compound	space group	case	expt.	method	V/N [A^3/atom]
C7H5Br2NO2	P-1, triclinic	-3% uniaxial strain parallel to [001]	unstrained C7H5Br2NO2 (P-1): volume = 12.35 Å³/atom (293 K, diffraction)	rVV10	11.9